- KNbS3 in Amm2: optPBE-vdW (remark: doubtful: it relaxed to a cell whose proportions differ from the given one's by over 8%) volume 25.4 Å^3/atom
- Ni9ZnSb2 in P4/mmm: r2SCAN net spin moment 0.08 μ_B/atom
- Rb2Ga2PbSn in P4mm: r2SCAN+D3(BJ) (remark: doubtful) near-Fermi-level density of states (DOS, window half-width ≈ 0.2 eV) 0.375 states/eV per atom
- Zr2TiCo2Si3 in Cmc21, ε_biax = +2% in the (001) plane: r2SCAN volume 15.2 Å^3/atom
- MoFe3 in Pm-3m: r2SCAN (remark: doubtful) near-Fermi-level density of states (DOS, window half-width ≈ 0.2 eV) 0.634 states/eV per atom, average band velocity magnitude at E_F 3.667 10⁵ m/s, spin polarization near E_F -65.06 %, G_VRH 66.69 GPa, E_VRH 181.2 GPa, c11 246.1 GPa
- Sr2CaB2Se6 in C2/m, at the lattice parameters of Ba2CaB2Se6: PBEsol average electron effective mass 0.93 m_e
- MoPt3 in R-3m: PBEsol volume 15.0 Å^3/atom
- TaNi in Pm-3m: EAM (force field) (remark: without LO-TO splitting) top zone-centre optical mode 225 cm-1
- CrOCl, sheet, +1% uniaxial strain in its plane, at right angles to a shortest lattice vector: HSE06 net spin moment 1.00 μ_B/atom
- CeAl in Cmcm: LDA near-Fermi-level density of states (DOS, window half-width ≈ 0.2 eV) 2.288 states/eV per atom, average band velocity magnitude at E_F 1.822 10⁵ m/s
- ordered Mg0.5Zn0.5Te in Pmn21, +1% uniaxial deformation along [100]: PBEsol strain energy E_s 0.359 meV per atom, uniaxial stress (tension positive) 0.471 GPa
- body-centered cubic Ag, at 5 GPa: rSCAN volume 16.7 Å^3/atom; vs measured: Ag (Fm-3m) at ambient pressure: volume = 17.05 Å³/atom (293 K, diffraction)
- IrCo2PdGa4 in C2/m, ordered, space group C2/m: HSEsol calculated VBM–CBM gap 0.00 eV
- NbRuSi in P-62m: WC near-Fermi-level density of states (DOS, window half-width ≈ 0.2 eV) 0.736 states/eV per atom
- BaIrGeO6 in P312, ε_biax = +2% in the (0001) plane: vdW-DF-C09 net spin moment 0.18 μ_B/atom
- C9Cl5N in P-1: rVV10 average electron effective mass 1.43 m_e